rhombohedral double perovskite TaBiBa2O6 by PBEsol => formation energy per atom -2.66 eV atom⁻¹
tetragonal Al2InP2As (No. 119) by LDA => formation energy per atom -0.42 eV atom⁻¹
ZrHf2C3 (P-3m1) by r2SCAN => formation energy per atom -1.14 eV atom⁻¹
Na2PbO2 (I4/mmm) by SevenNet-l3i5 (machine-learned potential) => formation energy per atom -0.97 eV atom⁻¹
rock-salt scandium monosulfide by PBEsol => formation energy per atom -2.02 eV atom⁻¹; vs experimental value: formation enthalpy = -413 kJ/mol (NaCl type, 298 K)
L12 SnPt3 (No. 221) by PBE => formation energy per atom -0.38 eV atom⁻¹; vs experimental value: formation enthalpy = -200 kJ/mol (give or take 0.022, at 298 K, by direct calorimetry)
titanium nitride by PBEsol => formation energy per atom -1.93 eV atom⁻¹; vs experimental value: formation enthalpy = -80.5 kcal/mol, or -1.75 eV/atom (face-centred cubic)
cubic ordered Al0.75Ga0.25As (No. 215) by PBE => formation energy per atom -0.45 eV atom⁻¹
trigonal RhRu (No. 164) by r2SCAN (remark: doubtful: it includes the strain energy of another functional's geometry) => formation energy per atom -0.01 eV atom⁻¹
Ti2AlN (P63/mmc) by MACE-MPA-0 (machine-learned potential) => formation energy per atom -1.20 eV atom⁻¹
hexagonal VNbN2 (No. 187) by SevenNet-l3i5 (machine-learned potential) => formation energy per atom -0.93 eV atom⁻¹
Ta2VN3 (P-62m) by MACE-MPA-0 (machine-learned potential) => formation energy per atom -0.97 eV atom⁻¹
hexagonal W2TaN3 (No. 187) by PBEsol => formation energy per atom -0.61 eV atom⁻¹
K4CdAs2 (R-3m) by r2SCAN => formation energy per atom -0.55 eV atom⁻¹
atokite (SnPd3) by r2SCAN (remark: doubtful: it includes the strain energy of another functional's geometry) => formation energy per atom -0.49 eV atom⁻¹
cubic rubidium hexafluorosilicate (No. 225) by r2SCAN => formation energy per atom -3.42 eV atom⁻¹; vs experimental value: formation enthalpy = -2838 kJ/mol (single crystal, 298 K)
tetragonal AlIrTi (No. 107) by PBE => formation energy per atom -0.73 eV atom⁻¹
trigonal InGaBP3 (No. 156) by PBE (remark: doubtful: it includes the strain energy of another functional's geometry) => formation energy per atom -0.02 eV atom⁻¹
tetragonal BaSi4 (No. 139) by RPBE => formation energy per atom -0.09 eV atom⁻¹
half-Heusler hafnium nickel tin (No. 216) by PBEsol => formation energy per atom -0.69 eV atom⁻¹
orthorhombic ordered Mg0.25Zn0.75F2 (No. 71) by PBE+D3(BJ) (remark: doubtful: it includes the strain energy of another functional's geometry) => formation energy per atom -2.56 eV atom⁻¹
trigonal Mg2SrSi2 (No. 164) by PET-OMAD-S (machine-learned potential) => formation energy per atom -0.06 eV atom⁻¹
Al3InP4 (P-43m) by PET-OMAD-S (machine-learned potential) => formation energy per atom -0.47 eV atom⁻¹
Mg3CdSe4 (P-43m) by PBEsol => formation energy per atom -1.05 eV atom⁻¹